{"formula": "Ti2Co4TlIn", "sg": "R-3m", "xc": "r2SCAN", "volume [Å^3/atom]": 14.3}
{"formula": "KCr9V6O20", "sg": "P-1", "xc": "r2SCAN+U", "volume [Å^3/atom]": 10.8}
{"formula": "LaPt5", "sg": "P6/mmm", "xc": "PBE", "ΔEf [eV per atom]": -0.76}
{"formula": "LiVS2", "sg": "P-3m1", "measured": "volume = 15.19 Å³/atom (diffraction)", "xc": "r2SCAN+rVV10", "volume [Å^3/atom]": 15.5}